Simulation summary

Compound; Symmetry; Method; Result; observed
Sr2Mg3Cu2; C2/m; r²SCAN; "Sr-site V_zz -3.75 ×10²¹ V/m²; Sr quadrupolar asymmetry parameter η_Q 0.89; Sr NQCC (absolute value) 27.6 MHz; highest nuclear quadrupole resonance frequency of strontium 4.29 MHz; Cu-site V_zz 2.84 ×10²¹ V/m²; Cu quadrupolar asymmetry parameter η_Q 0.57"; -
rhombohedral AgAu3Zn4; R-3m; r²SCAN; "spectral extent of optical hyperbolicity 0.00 eV; average interband dielectric loss factor ε″ over the 800–2500 nm band 21"; -
Sr8MgAu2; C2/m; r²SCAN; "mean net atomic charge of Sr from Bader analysis 0.97 e; mean net atomic charge of Mg from Bader analysis -2.35 e; mean net atomic charge of Au from Bader analysis -2.72 e"; -
monoclinic InRuF6; C2/m; r2SCAN+rVV10; "G-modulus 23.3 GPa; Young's modulus E 61.2 GPa; negative ratio of transverse to axial strain 0.31; density 5.24 g/cc; bulk modulus B 40.1 GPa; universal elastic anisotropy index 20"; -
Sc7Sn3C2; Cmmm; r²SCAN; "mean net atomic charge of Sc from Bader analysis 1.51 e; mean net atomic charge of Sn from Bader analysis -1.96 e; mean net atomic charge of C from Bader analysis -2.33 e"; -
Pt3CuZn2; P4/mmm; r²SCAN; "single-crystal elastic constant C11 325 GPa; single-crystal elastic constant C12 120 GPa; single-crystal elastic constant C13 182 GPa; single-crystal elastic constant C33 222 GPa; single-crystal elastic constant C44 92.1 GPa; single-crystal elastic constant C66 61.3 GPa"; -
trigonal CsBaSbF6; P3; r²SCAN; "n(Cs 5p) per atom summed over filled states 5.9; centroid of the occupied Cs 5p PDOS (E_VBM = 0) -6.39 eV; n(Ba 5p) per atom summed over filled states 5.9; centroid of the occupied Ba 5p PDOS (E_VBM = 0) -10.28 eV; n(Sb 5s) per atom summed over filled states 1.7; centroid of the occupied Sb 5s PDOS (E_VBM = 0) -5.14 eV"; -
triclinic C10H28Cl4P4Si; P-1; r2SCAN+rVV10; average volume per atom 10.7 Å³ per atom; volume = 11.06 Å³/atom (100 K, diffraction)